DFT results

BaSrGe (Pnma), temperature: 300 by hybrid DFT (HSE06) (remark: k-mesh untested) -> κph at 300 K along the most thermally conductive direction, from the BTE at the HSE06 level 1.05 W m-1 K-1, average lattice thermal conductivity without isotope scattering at 300 K from the Boltzmann transport equation using HSE06 0.95 W m-1 K-1, κL along a at 300 K (HSE06, BTE) 0.81 W m-1 K-1, κph,b (300 K, HSE06 BTE) 1.05 W m-1 K-1, lattice part of the thermal conductivity parallel to c at 300 K (Boltzmann transport theory, HSE06 hybrid DFT) 0.96 W m-1 K-1
Cs3InSb2 (Immm), temperature: 300 by hybrid DFT (HSE06) -> κph at 300 K along the most thermally conductive direction, from the BTE at the HSE06 level 0.27 W m-1 K-1, average lattice thermal conductivity without isotope scattering at 300 K from the Boltzmann transport equation using HSE06 0.24 W m-1 K-1, HSE06-BTE ratio of four-phonon to total scattering for heat-conducting modes at T = 300 K 16.9 %, phonon mean free path at 50% cumulative lattice thermal conductivity at 300 K (BTE, HSE06) 10.7 nm, κL along a at 300 K (HSE06, BTE) 0.23 W m-1 K-1, κph,b (300 K, HSE06 BTE) 0.22 W m-1 K-1
Ac2O3 (C2/m), temperature: 300 by hybrid DFT (HSE06) -> κph at 300 K along the most thermally conductive direction, from the BTE at the HSE06 level 1.58 W m-1 K-1, average lattice thermal conductivity without isotope scattering at 300 K from the Boltzmann transport equation using HSE06 1.32 W m-1 K-1, HSE06-BTE ratio of four-phonon to total scattering for heat-conducting modes at T = 300 K 20.8 %, phonon mean free path at 50% cumulative lattice thermal conductivity at 300 K (BTE, HSE06) 4.2 nm, κL along a at 300 K (HSE06, BTE) 1.08 W m-1 K-1, κph,b (300 K, HSE06 BTE) 1.58 W m-1 K-1
famatinite-type InGa3N4, temperature: 300 by hybrid DFT (HSE06) -> κph at 300 K along the most thermally conductive direction, from the BTE at the HSE06 level 88.42 W m-1 K-1, average lattice thermal conductivity without isotope scattering at 300 K from the Boltzmann transport equation using HSE06 98.28 W m-1 K-1, HSE06-BTE ratio of four-phonon to total scattering for heat-conducting modes at T = 300 K 4.0 %, phonon mean free path at 50% cumulative lattice thermal conductivity at 300 K (BTE, HSE06) 260.2 nm, κL along a at 300 K (HSE06, BTE) 88.42 W m-1 K-1, κph,b (300 K, HSE06 BTE) 88.42 W m-1 K-1; vs expt.: In0.25Ga0.75N (alloy, P63mc): thermal conductivity 2.8 W/(m K) (film, 608 nm, 295 K, time-domain thermoreflectance)